Computed values

Calculations on MgAgCl3 (R-3, no. 148) with r²SCAN yield a calculated band gap of 3.58 eV.
With HSE06, we obtain for CrMn3 (Pm-3m) a calculated band gap of 0.00 eV.
With HSE06, we obtain for MgCd2Zn3S6 (P3m1) (+2% biaxial strain in the (11-20) plane) a calculated band gap of 2.38 eV.
Calculations on InZnI3 (C2/m, no. 12) with evGW0@r2SCAN yield a calculated band gap of 4.30 eV.
With r²SCAN, we obtain for Cr2W5 (C2/m, no. 12) ((010) biaxial strain, ε = -1.2%) a calculated band gap of 0.00 eV.
With HSE06, we obtain for K4AuI2Cl (P2/m, no. 10) a calculated band gap of 3.78 eV.
With LDA, we obtain for TaWN2 (P-6m2, no. 187) ((0001) biaxial strain, ε = -3.6%) a calculated band gap of 0.00 eV.
With HSEsol, we obtain for Ta3O8 (Pmma) (-0.75% uniaxial strain along [010]) a calculated band gap of 0.00 eV.
With PBE0, we obtain for Cu2BiInSe4 (I-42m, no. 121) a calculated band gap of 1.94 eV.
Calculations on Rb2CuAgHfTe4 (C222) (at 3 GPa) with HSE06 yield a calculated band gap of 1.84 eV.
Calculations on MnBeZn2S4 (I-42m, no. 121) (cell parameters taken from MgBeZn2S4) with r²SCAN yield a calculated band gap of 2.27 eV.
Calculations on rock-salt CoO (Fm-3m) (+0.8% biaxial strain in the (110) plane) with LDA (remark: not the ground state) yield a calculated band gap of 0.00 eV.
Calculations on LiLuNiSn (F-43m, no. 216) with LAK yield a calculated band gap of 0.45 eV.
Calculations on C2H2N4O12 (P21/c, no. 14) ((010) biaxial strain, ε = +2.4%) with HSE06+D3(BJ) yield a calculated band gap of 6.01 eV.
With HSE06, we obtain for SrBi2O6 (P-31m, no. 162) (+1% [11-20] uniaxial strain) a calculated band gap of 2.65 eV. Experiment gives unstrained SrBi2O6 (P-31m) an optical gap of 2.0 eV (diffuse reflectance).
With SCAN0, we obtain for C11H20N2O3 (P1, no. 1) (pressurized to 4 GPa) a calculated band gap of 7.44 eV.
With Hartree-Fock, we obtain for Li2MgBr4 (Cmmm, no. 65) (-0.8% [010] uniaxial strain) a calculated band gap of 12.62 eV.
Calculations on PbMn2F6 (P-31m, no. 162) (ferromagnetic (11-20) sheets with alternating magnetization) with HSE06 yield a calculated band gap of 4.71 eV.
Calculations on AgZnBi (C2/m) (+2.4% biaxial strain in the (010) plane) with r2SCAN+SOC yield a calculated band gap of 0.00 eV.
With GW (G₀W₀@r2SCAN), we obtain for PbBi2S4 (R-3m, no. 166) ((0001) biaxial strain, ε = -3%) a calculated band gap of 1.35 eV.
With evGW0@r2SCAN, we obtain for CuInS2 (Fdd2) (I-42d order) a calculated band gap of 0.52 eV. Experimentally, CuInS2 (phase not stated) has a band gap of 1.55 eV (77 K).
With WC, we obtain for L12-ordered CoPt3 a calculated band gap of 0.00 eV.
Calculations on IrZrTe4 (P2/m, no. 10) with HSE06 yield a calculated band gap of 0.00 eV.
With r2SCAN50, we obtain for Ga3VO7 (R3m, no. 160) a calculated band gap of 8.65 eV.
Calculations on MgCu2In2S5 (P1, no. 1) with r²SCAN yield a calculated band gap of 0.31 eV.
With rMGGAC, we obtain for palmierite-type barium orthovanadate (+1% [1-100] uniaxial strain) (remark: doubtful: the differences between the cells may be largely numerical noise or rounding) a calculated band gap of 4.50 eV. When unstrained Ba3V2O8 (rhombohedral, R-3m) is measured, the optical gap is 4.0 eV (fundamental absorption boundary, optical absorption).
Calculations on HfTiMo2O10 (P-1, no. 2) (+0.8% [001] uniaxial strain) with HSE06 yield a calculated band gap of 3.81 eV.
With LDA, we obtain for HT-TiPtGe ([001], [100] shear strain component = +3%) a calculated band gap of 0.00 eV.
Calculations on Co5Ni (Cmmm, no. 65) with PBEsol+SOC yield a calculated band gap of 0.00 eV.
Calculations on Ag2F3 (R-3c, no. 167) (initial structure: R-3) with SCAN yield a calculated band gap of 0.00 eV.
Calculations on GeH3Cl (germyl chloride) (Cmc21, no. 36) (pressurized to 1 GPa) with GLLB-SC yield a calculated band gap of 7.67 eV.
Calculations on Ba2IrO4 (P4/mmm) with HSE06 yield a calculated band gap of 2.16 eV. In experiments on Ba2IrO4 (I4/mmm), the band gap is 0.11 eV (film, 295 K, optical absorption edge).